Simulation summary

Mg$_{3}$PbS$_{4}$ (Pm$\bar{3}$m, #221)
functional: DFT (r2SCAN)
formation enthalpy: -1.3 eV/atom

Nb$_{3}$Ag (Pm$\bar{3}$m, #221)
functional: DFT-PBEsol
formation enthalpy: 0.2 eV/atom

Hf$_{2}$ZrC$_{3}$ (P$\bar{3}$m1, #164)
functional: DFT (r2SCAN)
formation enthalpy: -1.1 eV/atom

SrCu$_{2}$Se$_{2}$ (I4/mmm, #139)
functional: PET-OMAD-S (machine-learned potential)
formation enthalpy: -0.8 eV/atom

TiSiO4 (I-4m2)
functional: MACE-MPA-0 (machine-learned potential)
formation enthalpy: -3.0 eV/atom

K$_{4}$H$_{3}$I (Pm$\bar{3}$m, #221)
functional: DFT-PBEsol
formation enthalpy: -0.4 eV/atom

AuGaPAs (P3m1, #156)
functional: SevenNet-0 (machine-learned potential)
remark: doubtful: it relaxed to a cell whose proportions differ from the given one's by over 8%
formation enthalpy: -0.1 eV/atom

HfZrMo$_{2}$N$_{4}$ (P4/mmm, #123)
functional: rVV10
remark: doubtful: it includes the strain energy of another functional's geometry
formation enthalpy: -0.9 eV/atom

YGa$_{2}$ (P6/mmm, #191)
functional: DFT-PBEsol
formation enthalpy: -0.7 eV/atom
measured: formation enthalpy -204 kJ/mol, or -0.706 eV per atom (give or take 0.024, by direct synthesis calorimetry)

LiN3 (R-3m)
functional: SevenNet-l3i5 (machine-learned potential)
formation enthalpy: -0.2 eV/atom
measured: LiN3 (C2/m): formation enthalpy 10.8 kJ/mol (298 K)

ordered K$_{1.75}$Na$_{0.25}$O (P$\bar{4}$3m, #215)
functional: DFT-PBEsol
formation enthalpy: -1.1 eV/atom

InGa2P2As (P3m1)
functional: DFT-PBEsol
formation enthalpy: -0.3 eV/atom